DFT results

[rVV10] ordered Hf0.2Zr0.8S0.6Se1.4 [P3m1]: bulk modulus K = 37 GPa
[PBEsol] CaK2Te2 [Ibam]: bulk modulus K = 15 GPa
[PBEsol] BiLi4K2As [Pmm2]: bulk modulus K = 18 GPa
[PET-OMAD-S (machine-learned potential)] In2CdTe2Se2 [C2]: bulk modulus K = 27 GPa
[MACE-MPA-0 (machine-learned potential)] AlNiSc2 [P4/mmm]: bulk modulus K = 76 GPa
[MACE-MPA-0 (machine-learned potential)] HfPd2O6 [P-31m]: bulk modulus K = 198 GPa
[PBEsol] rhombohedral barium metatitanate [R3m], at 15 GPa: bulk modulus K = 244 GPa; vs experimental value: BaTiO3 (rhombohedral perovskite, R3m): bulk modulus 124 GPa (175 K, high-pressure neutron powder diffraction)
[PBEsol] MgGa2SnN4 [Pmm2]: bulk modulus K = 150 GPa
[PBEsol] ordered La2Se1.5S1.5 [Pmc2_1]: bulk modulus K = 70 GPa
[EAM (force field)] PdNi2Al [P4/mmm]: bulk modulus K = 100 GPa
[PBEsol] ordered MgHf0.5Ti0.5N2 [P2/m]: bulk modulus K = 201 GPa
[HISS] Al2Nb3 [P4/mbm]: bulk modulus K = 181 GPa
[PET-MAD-S 1.6 (machine-learned potential)] K2Ba2BiSb [P-4m2], 1 + 1 superlattice: bulk modulus K = 19 GPa
[LDA] SbGaO2S [P4mm]: bulk modulus K = 115 GPa
[HSE06] TiPtAg [I4mm]: bulk modulus K = 160 GPa
[HSE06] BaMgPt2Al [I-4m2]: bulk modulus K = 74 GPa